At the r2SCAN+D3(BJ)-ATM level, LiNbO3-type zinc metatitanate shows a volume of 10.2 Å3/atom.
According to HISS, NbRh3 (Pm-3m) (-1% biaxial strain in the (111) plane) has a volume of 13.9 Å3/atom. As measured, unstrained NbRh3 (Pm-3m) has a volume of 14.34 Å³/atom (diffraction).